DFT results

alpha-cristobalite silica / PBEsol / cell parameter a: 5.047 Å / length of lattice vector c: 7.037 Å [experiment: a = 4.969, c = 6.925 Å (α-cristobalite)]
2H-WSSe (P63mc), sheet, 2 layers / LDA (remark: doubtful) / ionization potential (IP): 4.62 eV
HfSeTe (#164), nanosheet, 2 layers thick / r2SCAN / work function Φ: 4.82 eV
molybdenum phosphide (MoP) (#194), (10-10)-oriented surface, 11.1 Å thick layer / revPBE / work function Φ: 4.86 eV
Mg5Se2Te3 (C2/m), (100) surface, 18.3 Å film / rSCAN / EA: 3.79 eV
Pb₃CdS₄ (lead cadmium sulfide) (#166), (11-20)-oriented surface, 8.2 Å thick layer / PBEsol / γ_surf: 0.34 J/m²
hexagonal lanthanum oxide (0001) surface, 6.0 Å thick layer / PBE (remark: doubtful: it includes the strain energy of another functional's geometry) / γ_surf: 0.61 J/m²
zinc-blende CdS (F-43m), neutral S vacancy, 32-atom cell, S-rich / PBEsol / defect formation energy: 2.78 eV
AlGaNP (#156), neutral P monovacancy (next to 1 Al and 3 Ga), (0001) biaxial strain ε = -1% (indexed on the ordered crystal's axes), 32 atoms per cell / RPBE (remark: doubtful) / cell spin magnetic moment: 0.327 μB / maximum site-projected spin moment: 0.028 μB
ThCr2Si2-type Ni₂CeAs₂ (1 0 0) surface, 8.0 Å thick layer / PET-OMat-S (machine-learned potential) / γ_surf: 1.07 J/m²
silicon (Si), (1 1 0)-oriented surface, film thickness: 7.7 Å, termination: H / rSCAN / ionization potential (IP): 4.94 eV
ordered PbS₀.₅Te₀.₅ (11-20) surface (#166), 4.4 Å thick layer / HSEsol / computed direct band gap: 2.244 eV
rock-salt lead sulfide (0 0 1) surface, 11.7 Å thick layer / LDA / EA: 3.55 eV [experiment: PbS (Fm-3m): electron affinity 4.6 eV (300 K)]
Au-Cu-Sn compound AuCuSn₂ (#44), (0 1 0)-oriented surface, 5.2 Å thick layer / PET-OMat-S (machine-learned potential) / γ_surf: 0.83 J/m²
hafnium monosilicide (HfSi) (#194) / PBE / atomic volume: 20.1 A^3/atom [experiment: HfSi (Pnma): volume 16.97 Å³/atom (diffraction)]
Ga3AlO6 (R3) / SevenNet-0 (machine-learned potential) / bulk modulus B: 206 GPa
PbMgSe₂ (lead magnesium selenide) (#166), (11-20)-oriented surface, 6.1 Å thick layer / PBEsol / γ_surf: 0.65 J/m²
SnGe₂STe₂ (#8) / PET-OMat-S (machine-learned potential) / atomic volume: 27.7 A^3/atom
H₄MnO₂BrCl (#8) / HSEsol (remark: not the ground state) / magnetization M: 0.56 μB/atom
Ga₂NAs (11-20) surface (#160), 5.4 Å thick layer / r2SCAN (remark: doubtful: it includes the strain energy of another functional's geometry) / γ_surf: 0.51 J/m²
MgBaNa₂PNO₈ (#143) / PBE / mean electronic dielectric constant ε∞: 2.865 / direction-averaged n(0): 1.692 / optical birefringence (extraordinary minus ordinary): -0.012
Si3C (Pmn21), (100) surface, 10.0 Å film / r2SCAN / computed direct band gap: 0.877 eV
InGaAlAs₃ (indium gallium aluminum arsenide) (#8) / PBEsol / shortest interatomic distance: 2.455 Å
WS3 (P4/ncc), sheet, 1 layer / PET-OMAD-S+D3(BJ) (machine-learned potential) / E_f: -0.20 eV per atom
ordered In₀.₄Ga₀.₄Al₀.₂P (11-20) surface (#160), 6.0 Å thick layer / PBEsol / mean nearest-neighbour distance: 2.375 Å / distance between the top and bottom atomic planes of the slab: 4.640 Å / shortest interatomic distance: 2.313 Å
yttrium niobate (YNbO₄) (#4), (1 0 0)-oriented surface, 5.1 Å thick layer / PBEsol / computed electronic band gap: 2.77 eV [experiment: bulk YNbO4 (C2/c): band gap 4.4 eV (transmittance)]
L10 PdAg / PBE+SOC / DOS within ~0.4 eV of EF: 0.542 states/eV per atom
Ti₃NbAl₂C₂ (titanium niobium aluminum carbide) (#156), (11-20)-oriented surface, 6.1 Å thick layer / PBE / mean nearest-neighbour distance: 2.218 Å / distance between the top and bottom atomic planes of the slab: 4.584 Å / shortest interatomic distance: 1.991 Å
HgGeSb₂ (11-20) surface (#160), 4.5 Å thick layer / r2SCAN / EA: 4.44 eV
Ru-Ir compound RuIr (#166), (11-20)-oriented surface, 5.4 Å thick layer / PBEsol / mean nearest-neighbour distance: 2.536 Å / distance between the top and bottom atomic planes of the slab: 3.683 Å / shortest interatomic distance: 2.528 Å
α-Sn (Fd-3m), (110) surface, 11.6 Å film, hydrogen-capped / PBE / ionization potential (IP): 4.54 eV
Cd₆SeS₂Te₃ (#157) / PBE / bulk modulus B: 42 GPa